## IrF3 in R-3c, (11-20) surface, 7.4 Å film
r2SCAN+SOC results
remark: doubtful: it includes the strain energy of another functional's geometry
surface energy: 1.3 J/m2

## NbTe5 in No. 63
r2SCAN+D3(BJ) results
volume: 32 Å³/atom

## DyAu2Al2 in No. 129
PET-OMat-S (machine-learned potential) results
bulk modulus: 100 GPa

## TaWCo4 in No. 164
SevenNet-l3i5 (machine-learned potential) results
elastic constant C44: 69.19 GPa
Poisson's ratio (Hill average): 0.348
longitudinal speed of sound in a polycrystal: 5.264 km/s
transverse speed of sound in a polycrystal: 2.544 km/s
elastic Debye temperature: 368.0 K

## CuVO3 in No. 8
DFT (LDA) results
remark: doubtful: it includes the strain energy of another functional's geometry
formation energy: -1.9 eV/atom

## Ru2Co3Cu5 in P-6m2, Ag substituting for Cu (site 1 of 3), 20% Ag
DFT-PBEsol results
lattice constant a: 2.603 Å
lattice constant c: 20.62 Å
mean distance from the doped site to its 12 nearest neighbours: 2.667 Å
change in volume per atom: 4.676 %

## Al3B5N5P3 in No. 8
r2SCAN+D3(BJ) results
volume: 11 Å³/atom

## Ba2OsInO6 in Fm-3m, La substituting for Ba, 1 in 8
DFT-HSE06 results
remark: not the ground state
theoretical gap between filled and empty levels: 1.168 eV
net spin moment of the cell: 11 μB
largest spin moment on one atom: 1.654 μB

## Pd3Au4AgSn8 in No. 164, neutral Ag_Au (next to 2 Pd and 6 Sn), 48-atom supercell, referenced to the pure elements
SOGGA results
remark: doubtful: it includes the strain energy of another functional's geometry
formation energy: 0.4 eV

## D03 Fe3Si
DFT-r2SCAN results
density of states within about 0.4 eV of the Fermi level: 0.702 states/eV per atom
spin polarisation near the Fermi level: -31.59 %
largest spin moment on one atom: 2.571 μB
expt.: ordered moment = 1.35 μB (DO3 ordered, for Fe, polarized neutron diffraction)

## (1 0 0)-oriented Cd2HgSSe2 surface in No. 119, 4.3 Å thick film
DFT-HSE06 results
ionization energy: 6.0 eV

## CaTi2IrO8 in Cmmm, neutral Ir-on-Ti antisite, 24-atom cell
DFT-r2SCAN results
density of states within about 0.4 eV of the Fermi level: 0.394 states/eV per atom

## Y4Au3Al in No. 25
DFT-r2SCAN results
lattice constant a: 3.769 Å
lattice constant b: 4.573 Å
lattice constant c: 11.17 Å

## PbCd5S3Se3 in No. 8, neutral V_S (next to 4 Cd), 36-atom supercell, referenced to the pure elements
r2SCAN+rVV10 results
remark: doubtful: it includes the strain energy of another functional's geometry
formation energy: 3.1 eV

## BiInMn2O6 in No. 146, Sb_Bi, substituted fraction x = 1/4
DFT-HSE06 results
substitution energy: -1.7 eV

## NbOI3 in No. 5, Br_I (site 3 of 3), with 8.33% bromine
DSH results
remark: doubtful: the k-mesh, or the interpolation on it, may be too coarse
theoretical widest gap near the Fermi level: 1.910 eV
theoretical gap between filled and empty levels: 1.910 eV

## tetragonal LaVO4 in No. 141, Au_V, substituted fraction x = 1/6
DFT-r2SCAN results
substitution energy: 12.8 eV

## HfZrPtSe6 in No. 156, neutral Pt_Hf, 36-atom supercell, referenced to the pure elements
DFT-HSE06 results
remark: doubtful: it includes the strain energy of another functional's geometry
formation energy: 3.9 eV

## BaMgZn2Al2 in P-3m1, neutral Zn interstitial, 24-atom cell
N12 results
density of states within about 0.4 eV of the Fermi level: 0.450 states/eV per atom

## TaSnSSe3 in No. 6, 2D sheet, 2 layers thick
rVV10 results
cleavage energy: 0.4 J/m2

## Sc4PtAu2Zn in R-3m, Ni substituting for Pt, 1 in 4
DFT-PBEsol results
density of states within about 0.4 eV of the Fermi level: 0.750 states/eV per atom

## Hf2NbTe2 in No. 139, 2D sheet, 1 monolayer
rev-vdW-DF2 results
remark: doubtful
density of states within about 0.2 eV of the Fermi level: 0.531 states/eV per atom

## Ta3B2 in No. 127, Ca_Ta (12-fold site), substituted fraction x = 1/18
DFT-r2SCAN results
density of states within about 0.4 eV of the Fermi level: 0.332 states/eV per atom

## (10-10)-oriented Ta2C surface in No. 162, 12.4 Å thick film
DFT-HSE06 results
remark: doubtful: it includes the strain energy of another functional's geometry
surface energy: 3.6 J/m2

## (1 0 0)-oriented VMoN surface in No. 129, 5.8 Å thick film
vdW-DF2 results
remark: doubtful: it includes the strain energy of another functional's geometry
surface energy: 2.2 J/m2

## Ba2ScP2 in No. 15
DFT-HSE06 results
density of states within about 0.4 eV of the Fermi level: 0.531 states/eV per atom

## WSSe in No. 58, 2D sheet, 3 layers thick
r2SCAN+D3(BJ) results
cleavage energy: 0.5 J/m2

## (11-20)-oriented Ca2MgO3 surface in No. 164, 6.5 Å thick film
sX-LDA results
electron affinity: 1.6 eV

## Te2Se in P63mc, sheet, 4 layers
HSE06+D3(BJ) results
remark: doubtful
ionization energy: 5.9 eV

## RaCoTeO6 in No. 149, neutral Ra_i, 27-atom supercell, referenced to the pure elements
DFT-r2SCAN results
formation energy: -3.0 eV

## YCo2Zn in No. 160
HISS results
theoretical band gap: 0.0 eV

## (1 0 0)-oriented GdCuGa3 surface in No. 107, 4.1 Å thick film
DFT-PBEsol results
net magnetic moment: 1.4 μB/atom